DFT results

HfNiAl (P-62m), -3.6% uniaxial strain along [1-100], other dimensions held by DFT (PBEsol) (remark: doubtful) => strain energy Es 16.50 meV atom⁻¹
BGaSb2 (R3m, #160) by DFT (PBEsol) => formation energy per atom 0.29 eV per atom
Au5W (P-62m, #189) by r2SCAN meta-GGA => density of states within about 0.2 eV of the Fermi energy 0.550 states/eV per atom
AgBaBi2Cu (P4/nmm, #129) by PET-MAD-S 1.6 (machine-learned potential) (remark: without LO-TO splitting) => highest phonon wavenumber at q = 0 (without LO–TO splitting) 161 1/cm
Br4C4S3 (P-1, #2) by rVV10 => compression modulus 15 GPa
INaO2Sr2 (R-3m, #166) by MGGAC => orientationally averaged effective hole mass (harmonic average) 0.684 m0
Ge4Si (R-3m, #166), at p = 4.5 GPa by HLE17 => calculated direct band gap 0.591 eV; vs lab value: Si0.2Ge0.8 (hexagonal (lonsdaleite, 2H) random alloy, P63/mmc): band gap 0.57 eV (nanostructure, 4 K, photoluminescence)
S8Ti3Zr (R-3m, #166) by rVV10 => VRH shear modulus G 16.62 GPa, Hill-averaged Young's modulus 43.71 GPa, elastic constant C11 131.2 GPa, elastic constant C12 28.85 GPa, elastic constant C13 12.26 GPa, elastic constant C33 42.18 GPa
Mg5OSe4 (Immm) by HSE06 hybrid DFT => formation energy per atom -1.49 eV per atom
AgAsAuMnTe4 (I-4, #82) by r2SCAN meta-GGA => density of states within about 0.2 eV of the Fermi energy 0.226 states/eV per atom, spin polarization ratio near the Fermi energy 48.80 %, maximum spin magnetic moment on a single atom 4.205 μB
Cs2O6RbRh (Fm-3m, #225) by r2SCAN meta-GGA => formation energy per atom -0.82 eV per atom
KH2PO3S (Cm), +3% biaxial strain in the (001) plane by DFT (PBEsol) => strain energy Es 5.003 meV atom⁻¹, ⟨σ∥⟩ (tension positive) 2.070 GPa
Rb2PbCd2Se4 (C2/m), at 4 GPa by TASK => calculated electronic band gap 2.44 eV
AgH4Rb3 (Imm2, #44) by DFT (PBEsol) (remark: without LO-TO splitting) => highest phonon wavenumber at q = 0 (without LO–TO splitting) 1376 1/cm
Al2C2NbZr3 (P3m1, #156) by DFT (PBEsol) => cell volume per atom 16.2 Å^3/atom
AsGa4In3P6 (R3m, #160), +2% biaxial strain parallel to (0001) by HSE06 hybrid DFT => (0001) out-of-plane strain -1.020 %
zinc-blende beryllium sulfide, -2% biaxial strain parallel to (001) by r2SCAN meta-GGA => electron effective mass 0.36 m0
CoInMn (I4mm, #107) by HSE06 hybrid DFT (remark: doubtful: it includes the strain energy of another functional's geometry) => formation energy per atom -0.10 eV per atom
Co2CrMnZr2 (Cmcm, #63) by r2SCAN meta-GGA (remark: doubtful: it relaxed to a cell whose proportions differ from the given one's by over 8%) => longitudinal sound velocity vl (polycrystalline) 5.465 km/s, S-wave velocity of the polycrystalline material 3.049 km/s, elastic Debye temperature θD 408.6 K
Al3N2Sc9 (P-3m1, #164), at p = 16 GPa by DFT-LDA (remark: doubtful: the average over energy may be far from the value at the Fermi level itself, and can even change the other way) => density of states within about 0.4 eV of the Fermi energy 0.675 states/eV per atom
AsBeRb (P63/mmc, #194) by PET-OMAD-S (machine-learned potential) => VRH shear modulus G 32.36 GPa, Hill-averaged Young's modulus 76.82 GPa, elastic constant C11 108.3 GPa, elastic constant C12 17.92 GPa, elastic constant C13 14.73 GPa, elastic constant C33 66.65 GPa
La5Sb8Sc3 (R-3m, #166) by r2SCAN meta-GGA => calculated electronic band gap 0.00 eV
Hf3PtSe8 (P1), -1% biaxial strain in the (001) plane by rev-vdW-DF2 => strain energy Es 1.325 meV atom⁻¹, ⟨σ∥⟩ (tension positive) -0.847 GPa
β-SnSe (Cmcm), +3% biaxial strain in the (001) plane, other dimensions held by AK13 => orientationally averaged effective hole mass (harmonic average) 0.163 m0; vs lab value: unstrained SnSe (orthorhombic, Pnma): hole mass 0.15 m_e (density-of-states)
PtAg3 (P63/mmc), started as P63/mmc by HSE12+SOC => density of states within about 0.2 eV of the Fermi energy 0.249 states/eV per atom, energy relative to the I4/mmm phase 138.6 meV atom⁻¹
CoGe2NiSi2Zr4 (Cm, #8) by PET-OMat-S (machine-learned potential) (remark: without LO-TO splitting) => highest phonon wavenumber at q = 0 (without LO–TO splitting) 401 1/cm
InBi4Se7 (P-3m1), +1% biaxial strain in the (0001) plane by r2SCAN+rVV10 => calculated electronic band gap 0.00 eV
Co3GeSi (Cmcm, #63), spin polarization neglected by r2SCAN meta-GGA => cell volume per atom 11.7 Å^3/atom
Mg3N4W (C2/m, #12) by DFT (PBEsol) => electron effective mass 1.12 m0
HfSe8TaTiZr (Cm, #8), at p = 2 GPa by BEEF-vdW => density of states within about 0.4 eV of the Fermi energy 0.369 states/eV per atom
Pt2Ta5V (P-4m2, #115), ↑↓↑↓ spin stacking of (110) planes by DFT (PBEsol) => cell volume per atom 16.4 Å^3/atom
inverse Heusler Mn2CoAl (F-43m) by DFT (PBEsol) (remark: doubtful) => formation energy per atom -0.27 eV per atom